Calculated properties

Q: What does AM05 give for the (110) facet of Ru2 Ta1 Ti1 (P4/mmm, #123) (8.7 Å thick film) (remark: doubtful: it includes the strain energy of another functional's geometry)?
A: The surface energy is 2.7 J/m2.

Q: What does HSE06 give for Mg2STe (P3m1)?
A: The calculated band gap is 2.5 eV.

Task: estimate the r2SCAN result for disodium chromate (Cmcm, #63).
Answer: hole mass (harmonic mean over directions) 3.331 m_e

Q: What does r2SCAN give for the neutral point defect F_{i} in Ca3 Cl2 Cu2 O4 (I4/mmm, #139) (44 atoms per supercell, pure elements as reference)?
A: The formation energy is -1.7 eV.

Task: estimate the PBE0@PBE result for Hf2 O8 Si1 Sn1 (Immm, #71).
Answer: calculated band gap 4.5 eV

Q: What does SCAN give for Al1 Au1 Nb6 (Pm-3, #200) (remark: doubtful: it includes the strain energy of another functional's geometry)?
A: The energy of mixing from Nb3Au and Nb3Al in the Pm-3n structure is -8.410 meV/atom.

Task: estimate the r2SCAN result for ordered W0.5Mo0.5Si2 (Cmmm, #65).
Answer: density of states within about 0.4 eV of the Fermi level 0.094 states/eV per atom

Q: What does WC give for C3 Hf1 Ta2 (P-3m1, #164)?
A: The density of states within about 0.4 eV of the Fermi level is 0.286 states/eV per atom.

Task: estimate the PBEsol result for the (11-20) facet of Fe1 Te2 Zn1 (P-3m1, #164) (6.3 Å thick film) (remark: doubtful).
Answer: mean distance to the nearest neighbour 2.520 Å, distance between the film's outermost nuclei 4.292 Å and shortest distance between two atoms 2.452 Å

In experiments on Co (P63/mmc), the work function is 5 eV (UPS).
Task: estimate the PBEsol result for the (111) facet of cobalt metal (Fd-3m, #227) (9.4 Å thick film).
Answer: work function 5.1 eV

Q: What does LDA give for the (110) facet of zinc-blende boron monophosphide (9.5 Å thick film)?
A: The surface energy is 2.4 J/m2.

Task: estimate the PBE+D3(BJ) result for Se1 Te1 W1 (P-3m1, #164).
Answer: volume 22 Å³/atom

Q: What does r2SCAN give for Bi substituting for Hg in MnHg2S3 (I-4m2) (1 in 8) (remark: doubtful: it includes the strain energy of another functional's geometry)?
A: The substitution energy is 1.1 eV.

Task: estimate the HSE06@PBE result for Hf1 S5 Se1 Sn2 (P3m1, #156).
Answer: calculated widest gap near the Fermi level 1.548 eV and calculated gap between filled and empty levels 1.548 eV

Q: What does LDA give for a 2D sheet of Hg2 I1 P1 (R3m, #160) (1L) (remark: doubtful: it includes the strain energy of another functional's geometry)?
A: The formation energy is -0.1 eV/atom.

Q: What does PBE give for a (110)-oriented film of Al2 Co1 Ir1 (approximately 8 Å thick, with Ge on the outermost Al sites)?
A: The calculated band gap is 0.0 eV.

Q: What does PBE0@PBE give for a sheet of HfZrS4 (C2/m) (3 layers)?
A: The electron affinity is 4.6 eV.

Q: What does PBE+D3(BJ) give for the (010) facet of Ba2 Cu1 O3 (Immm, #71) (6.2 Å thick film)?
A: The density of states within about 0.2 eV of the Fermi level is 0.443 states/eV per atom.

Task: estimate the PBE+D3(BJ) result for a 2D sheet of triniobium octachloride (P-3m1, #164) (2 monolayers).
Answer: density of states within about 0.2 eV of the Fermi level 0.470 states/eV per atom

Task: estimate the PBE result for the (10-10) facet of Fe2P-type Pt2Ge (5.9 Å thick film).
Answer: surface energy 1.3 J/m2

Q: What does MACE-MPA-0 (machine-learned potential) give for Cd1 Mg2 O4 Zn1 (Amm2, #38)?
A: The lowest optical phonon at the zone centre (negative if imaginary) is 51.07 cm⁻¹.

Q: What does PET-OMat-S (machine-learned potential) give for Ir4Ni2Pd2Ge3Si5 (Pm)?
A: The bulk modulus is 166 GPa.

Task: estimate the HSE06 result for the (110) surface of ThSiO4 (I41/amd) (12.6 Å film).
Answer: ionization potential 8.1 eV

Task: estimate the r2SCAN result for the (11-20) facet of In1 Pd1 Sn1 (P3m1, #156) (3.4 Å thick film) (remark: doubtful: it includes the strain energy of another functional's geometry).
Answer: surface energy 0.7 J/m2

In experiments on InP (P63mc), a = 4.142, c = 6.801 Å (nanostructure, X-ray diffraction).
Task: estimate the PBE result for wurtzite indium(III) phosphide (P63mc, #186).
Answer: lattice constant a 4.198 Å and lattice constant c 6.888 Å

Task: estimate the PET-OMat-S (machine-learned potential) result for CuCrAsBr (R3m).
Answer: formation energy 0.0 eV/atom

Task: estimate the r2SCAN result for the point defect Sn_{Pd} (site 4 of 4) in Ba2 Hg3 O14 Pd7 (C2/m, #12) (sublattice concentration 1/7).
Answer: density of states within about 0.4 eV of the Fermi level 0.200 states/eV per atom

Q: What does PBEsol give for B11 ZrAg (P4/nmm)?
A: The formation energy is -0.2 eV/atom.

Task: estimate the PBE result for the (001) facet of Ga1 O3 Sc1 (C2/m, #12) (17.6 Å thick film).
Answer: ionization potential 6.5 eV

Task: estimate the AM05 result for Al2 As7 In6 Sb1 (Amm2, #38).
Answer: energy of mixing from In3AlSb4 and In3AlAs4 in the Pmm2 structure 9.051 meV/atom

Q: What does SevenNet-l3i5 (machine-learned potential) give for the neutral point defect V_{Ta} in sulvanite-type copper tantalum selenide (P-43m, #215) (32 atoms per supercell, pure elements as reference)?
A: The formation energy is 4.8 eV.

Task: estimate the PBE+D3 result for a neutral Ga-on-Sb antisite (site 1 of 6) in Ga2AlSb3 (P3m1) (36-atom cell, from the pure elements) (remark: doubtful: it includes the strain energy of another functional's geometry).
Answer: formation energy 0.9 eV